First-principles data

Q: What does LDA give for Pb<sub>4</sub>CI<sub>4</sub> (space group I4/mmm, no. 139) (on the lattice of Ca4CI4)?
A: The theoretical energy band gap is 0.0 eV.

Task: estimate the HSE06 result for AlN (aluminum nitride) (space group P-6m2, no. 187) (started as WC type).
Answer: theoretical energy band gap 1.2 eV
In experiments on AlN (2H, P63mc), the band gap is 6.2 eV (direct).

Task: estimate the PBE result for cubic double perovskite strontium nickel tungstate.
Answer: theoretical energy band gap 1.4 eV
When Sr2NiWO6 (I4/m) is measured, the optical gap is 3.17 eV (from a Tauc plot for direct transitions, at room temperature, by diffuse reflectance, on a powder).

Q: What does PW91 give for NaMnH4 (space group Cmmm)?
A: The theoretical energy band gap is 0.0 eV.

Task: estimate the LAK result for CoFe (space group Cmmm).
Answer: theoretical energy band gap 0.0 eV
Measurements on CoFe (phase not stated) find a band gap of 0 eV (metallic, no gap).

Task: estimate the LDA result for TiSn<sub>3</sub>S<sub>2</sub>Se<sub>6</sub> (space group P3m1, no. 156) (remark: doubtful: the gap is so narrow that the bands may be crossed or inverted).
Answer: theoretical energy band gap 0.1 eV

Task: estimate the PBEsol result for InSbTeSe (space group Ima2, no. 46) (on the lattice of InGaTeSe).
Answer: theoretical energy band gap 0.0 eV

Task: estimate the HSE06 result for scandium indium nitride (ScInN<sub>2</sub>) (space group P4/mmm, no. 123).
Answer: theoretical energy band gap 1.7 eV

Q: What does HSE06@PBE give for β-TaNO (space group P2<sub>1</sub>/c, no. 14) (+1.6% biaxial strain in the (010) plane)?
A: The theoretical energy band gap is 3.2 eV.
In experiments on unstrained TaNO (P21/c), the band gap is 2.4 eV (powder, metal-loaded photocatalyst).

Task: estimate the PBE result for Ga<sub>4</sub>Al<sub>2</sub>N<sub>3</sub>P<sub>3</sub> (space group P3m1, no. 156) (+2% biaxial strain in the (0001) plane).
Answer: theoretical energy band gap 0.0 eV

Q: What does r2SCAN0 give for Cu<sub>3</sub>TaAs<sub>2</sub>I<sub>2</sub> (space group Cmm2, no. 35) (at 6 GPa)?
A: The theoretical energy band gap is 1.5 eV.

Q: What does HSE06 give for CePbAl2O6 (space group R32) (-3.6% biaxial strain in the (0001) plane, other dimensions held) (remark: doubtful: the step to a band edge, which was taken from another method's bands, may not hold here)?
A: The theoretical energy band gap is 1.1 eV.

Task: estimate the GW (G₀W₀@PBE) result for rhombohedral BaTiO3 (space group R3m) (-1.5% biaxial strain in the (0001) plane).
Answer: theoretical energy band gap 4.1 eV
Experimentally, unstrained BaTiO3 (tetragonal perovskite) has a band gap of 3.2 eV (approximate value).

Q: What does PBE give for Al<sub>3</sub>AsSb<sub>2</sub> (space group P3m1, no. 156)?
A: The theoretical energy band gap is 0.3 eV.

Task: estimate the HSE06 result for strontium zirconium titanium oxide (Sr<sub>3</sub>ZrTi<sub>2</sub>O<sub>9</sub>) (space group P-3m1, no. 164) (+1.5% shear strain between [11-20] and [0001]).
Answer: theoretical energy band gap 3.7 eV

Q: What does PBEsol0 give for Ge<sub>2</sub>Sb<sub>2</sub>Te<sub>5</sub> (GST) (space group P1, no. 1) (P1 order with 56% unlike pairs)?
A: The theoretical energy band gap is 1.2 eV.
In the lab, Ge2Sb2Te5 (amorphous) shows an optical gap of 0.7 eV (Tauc gap, r = 2, approximate, Tauc plot).